Calculated properties

With HSE06 hybrid DFT, we obtain for tetragonal Co2Cu2Al3 [I4mm, no. 107] a computed band gap of 0.0 eV.
With HSE06 hybrid DFT, we obtain for In2AsP [P4/mmm] a computed band gap of 0.0 eV.
Calculations on TiMoIr4Ag2 [P-4m2] with HSE06 hybrid DFT yield a computed band gap of 0.0 eV.
With HSE06 hybrid DFT, we obtain for cubic InS [Fm-3m, no. 225] (external pressure of 1.5 GPa) a computed band gap of 0.0 eV. Measurements on InS (β, orthorhombic, Pnnm) at ambient pressure find a band gap of 2.07 eV (indirect).
With HISS, we obtain for trigonal Ta3CrAl2C2 [P3m1, no. 156] (+3% biaxial (0001) strain at constant perpendicular cell length) a computed band gap of 0.0 eV.
With HSE06 hybrid DFT, we obtain for C4H12I4N2 [P-1] (at 4 GPa) a computed band gap of 2.6 eV.
With HSE06 hybrid DFT, we obtain for paraelectric LiNbO3 [R-3c, no. 167] a computed band gap of 4.0 eV. Measurements on LiNbO3 (R3c) find an optical gap of 3.72 eV (single crystal, nominally pure, congruent composition (Li-deficient), optical transmission edge).
Calculations on tetragonal TaRu (ε_[001] = -1.5%, uniaxial) with GGA-PBEsol yield a computed band gap of 0.0 eV.
Calculations on orthorhombic Fe4Co2PdNi3 [Amm2, no. 38] with r2SCAN meta-GGA yield a computed band gap of 0.0 eV.
With HSE06 hybrid DFT, we obtain for orthorhombic Y4S3O4 [Amm2, no. 38] a computed band gap of 3.2 eV.
Calculations on tetragonal InAl4P2As3 [I-4m2, no. 119] with r2SCAN+SOC yield a computed band gap of 1.6 eV.
With HSE06 hybrid DFT, we obtain for half-Heusler TiPtGe (ε = +1.5% along [110], all other strain components zero) a computed band gap of 1.6 eV.
Calculations on tetragonal ZrSiO4 [I41/amd, no. 141] with r2SCAN meta-GGA yield a computed band gap of 5.2 eV. Measurements on ZrSiO4 (I41/amd) find a band gap of 7.1 eV (estimate from synchrotron-excited luminescence spectra).
With HISS, we obtain for monoclinic Na2VS2F [C2/m, no. 12] (+2.25% [010]/[100] shear strain) (remark: doubtful) a computed band gap of 2.4 eV.
With HSE06 hybrid DFT, we obtain for tetragonal Co5AlSi4 [P4/mmm, no. 123] a computed band gap of 0.0 eV.
Calculations on triclinic Pd8Ni3Pt [P1, no. 1] (ε_[100] = +1.6%, uniaxial) with HSE06 hybrid DFT yield a computed band gap of 0.0 eV.